Calculated properties

We ran r²SCAN on CdCu2GeTe4 (space group I-42m, tetragonal) and found that its cell volume per atom is 28.7 Å³/atom.
When Mo3TiS6Te2 (space group P3m1, trigonal) (biaxially strained by +1.6% in the (0001) plane) is calculated with r2SCAN+D3(BJ), the cell volume per atom is 20.2 Å³/atom.
We ran rVV10 on beta-InSe (-1% [0001] uniaxial strain) and found that its cell volume per atom is 30.7 Å³/atom.
When KB6 (space group Pm-3m, cubic) is calculated with PBEsol, the cell volume per atom is 10.6 Å³/atom.
When PdNi11Ta2Ca2 (space group I4/mmm, tetragonal) is calculated with r²SCAN, the cell volume per atom is 13.2 Å³/atom.
When AgCoBa2N (space group P4/mmm, tetragonal) is calculated with MS0, the cell volume per atom is 23.7 Å³/atom.
When Zn4PbS4Te (space group Imm2, orthorhombic) is calculated with PBEsol, the cell volume per atom is 23.2 Å³/atom.
We ran rMS-RPBEl on AuMo4GeC2 (space group P-6m2, hexagonal) and found that its cell volume per atom is 13.5 Å³/atom.
We ran CHGNet 0.3.0 (machine-learned potential) on IrNbPb2O6 (space group P4/mmm, tetragonal) (ordered, space group P4/mmm, 33% unlike pairs) and found that its cell volume per atom is 13.5 Å³/atom.
We ran PBEsol on Zn3Ag5 (space group P2/m, monoclinic) and found that its cell volume per atom is 15.6 Å³/atom.
We ran WC on ordered LaAuAl0.5In0.5Ga2 (space group Pmm2, orthorhombic) and found that its cell volume per atom is 21.1 Å³/atom.
We ran r²SCAN on Sn4Ir4MgLi (space group Pmm2, orthorhombic) (biaxially strained by -1.5% in the (001) plane) and found that its cell volume per atom is 18.3 Å³/atom.
We ran MACE-MPA-0 (machine-learned potential) on Ag5PO4Te (space group P4/nmm, tetragonal) and found that its cell volume per atom is 17.0 Å³/atom.
When GeO2 (space group I4/m, tetragonal) is calculated with PET-OMAD-S (machine-learned potential), the cell volume per atom is 11.5 Å³/atom. In experiments on GeO2 (P42/mnm), the volume is 9.26 Å³/atom (diffraction).
When Zn4CoY (space group F-43m, cubic) is calculated with r2SCAN+rVV10, the cell volume per atom is 15.0 Å³/atom.
We ran HSE06 on In6PAs5 (space group R3) and found that its cell volume per atom is 27.9 Å³/atom.